Calculated properties

Formula; Space group; Case; Theory; Remark; Computed band gap [eV]; expt.
Sr2ZnP2; No. 139; -; hybrid DFT (HSE06); -; 1.12; -
Tl2Ag2GeTe4; Fmm2; -; HSE06 with spin-orbit coupling; -; 0.36; -
ferroelectric CsH2AsO4; -; -; r²SCAN+rVV10; -; 4.86; -
Ba2Ca2P2O; I4/mmm; -; hybrid DFT (HSE06); -; 1.14; -
Si2Se; No. 59; -; rev-vdW-DF2; -; 0.00; -
CoC5H5O4NS·3H2O; P21; -; hybrid DFT (HSE06); -; 4.76; -
orthorhombic LaYO3; -; -; hybrid DFT (HSE06); -; 6.31; -
LiAlAs2O7; No. 5; -; hybrid DFT (HSE06); -; 5.63; -
CrCl2F; No. 12; -; hybrid DFT (HSE06); -; 3.91; -
BaLaF5; No. 129; -; GW (G0W0 from HSE06); -; 10.65; -
tetragonal zircon BiVO4; I41/amd; -; DFT (r2SCAN); -; 2.86; -
sulvanite-type Cu3TaSe4; -; -; hybrid DFT (HSE06); -; 2.43; band gap = 2.35 eV
PbF2; Fm-3m; -; hybrid DFT (HSE06); -; 5.73; band gap = 5.84 eV (298 K, reflectance)
Li2PtH6; Fm-3m; -; hybrid DFT (HSE06); -; 3.90; -
MgSiAsP; No. 24; -; hybrid DFT (HSE06); -; 1.89; -
calcite-type ScBO3; -; start: HSE06; GW (G0W0 from HSE06); -; 8.16; -
Sr2P2Se6; No. 14; -; hybrid DFT (HSE06); -; 3.20; -
Mn2Te3O8; No. 15; -; r²SCAN+U; -; 2.85; -
LaBi3Ni4O12; No. 1; -; r²SCANh; -; 0.73; -
Cd2MnTe3; No. 156; -; hybrid DFT (HSE06); -; 2.01; -
CaHfO3; R3c; -; r²SCAN0; -; 7.57; -
Li4SrAs2; No. 166; -; hybrid DFT (HSE06); -; 1.47; -
Tl3PmSe3; No. 11; -; GW (G0W0 from HSE06); 4f levels left out; 1.94; -
cubic NaMgF3; -; -; hybrid DFT (HSE06); -; 8.41; -